Calculated properties

* BN (P63/mmc): DFT-r2SCAN calculated smallest direct gap 5.31 eV; vs expt.: BN (hexagonal (layered), P63/mmc): smallest direct gap 6.42 eV (film, 300 K, photocurrent excitation spectroscopy)